| compound | symmetry | system | method | remark | result | measured |
|---|---|---|---|---|---|---|
| cubic gold indium chromium sulfide (AuInCr₄S₈) | F4̄3m, cubic | neutral gold-on-chromium antisite defect, 28-atom supercell | HSE06 | doubtful: the moment doesn't fit the electron count, so bands are partly filled on this k-mesh | calculated HOMO-LUMO energy gap ΔE_HL 0.000 eV; net spin magnetisation per cell 19.5 μ_B; largest atomic spin magnetic moment 3.083 μ_B | - |
| Rb2KVOF5 | I4mm | Ba substituting for Rb, 1 in 6 | DD-RSH-CAM | doubtful | calculated largest energy gap near the Fermi level 3.769 eV | - |
| AgTeF6 | Fm-3m | neutral F interstitial, 32-atom cell, from the pure elements | r2SCAN+SOC | - | defect formation energy 0.2 eV | - |
| rhombohedral Ga4 In1 P1 Sb4 | R3m, rhombohedral | neutral indium-on-antimony antisite defect (site 2 of 4), pure-element reservoirs, 30-atom supercell | PBEsol | doubtful: it relaxed to a cell whose proportions differ from the given one's by over 8% | defect formation energy 1.2 eV | - |
| Ti2Ag | I4/mmm | - | r2SCAN | - | lattice parameter a 2.930 angstrom; c lattice constant 11.94 angstrom | a = 2.95 Å (MoSi2 type (C11b)) |
| tetragonal Ba-Au compound BaAu₂ | I4₁/amd, tetragonal | - | PBEsol | - | volume 28 Å3/atom | BaAu2 (P6/mmm): volume = 27.44 Å³/atom (diffraction) |
| orthorhombic Pd-Ag compound PdAg₂ | Pnma, orthorhombic | (001) facet, 13.6-Å-thick slab | BEEF-vdW | - | density of states within about 0.2 eV of the Fermi energy 0.332 states/eV per atom | - |
| Nb11W5 | Pm-3m | neutral Nb vacancy (next to 3 Nb and 5 W), 32-atom cell | r2SCAN+SOC | - | density of states within about 0.4 eV of the Fermi energy 0.936 states/eV per atom | - |
| tetragonal Zr-Ti-Mn compound ZrTi₂Mn | P4/mmm, tetragonal | - | PET-OMat-S (machine-learned potential) | without LO-TO splitting | maximum zone-center phonon frequency (no LO-TO splitting) 294 cm^-1 | - |
| orthorhombic As5 B4 Ga1 | Imm2, orthorhombic | (100) facet, 6.9-Å-thick slab | LAK | - | valence band maximum below the vacuum level 5.5 eV | - |
| 1T-PdSe2 | P-3m1 | sheet, 1 layer | rVV10 | - | cleavage energy E_cl 0.7 J/m² | - |
| trigonal Cl6 Li2 Te1 | P3̄1m, trigonal | freestanding sheet, 1-layer | r2SCAN+D3(BJ) | - | electron effective mass 1.13 m0 | - |
| orthorhombic SiSe2 | Ibam | Sb substituting for Si, 1 in 16 | rVV10 | - | calculated largest energy gap near the Fermi level 0.982 eV; calculated HOMO-LUMO energy gap ΔE_HL 0.154 eV | undoped SiSe2 (phase not stated): band gap = 2.4 eV |
| hexagonal magnesium lanthanum aluminum sulfide (MgLa₃AlS₇) | P6₃, hexagonal | antimony incorporated on the sulfur sublattice (site 3 of 3), on 1 of 14 sublattice sites | LDA | doubtful: the moment doesn't fit the electron count, so bands are partly filled on this k-mesh | net spin magnetisation per cell 0.500 μ_B; largest atomic spin magnetic moment 0.297 μ_B | - |
| orthorhombic Ag2 Ge1 S2 Se1 | Cmc2₁, orthorhombic | - | HSE12s | - | calculated direct gap E_g,dir 1.652 eV | - |
| cubic Rh-Co-Zn-Sn compound RhCoZnSn | F4̄3m, cubic | - | MACE-MPA-0 (machine-learned potential) | - | formation energy -0.2 eV/atom | - |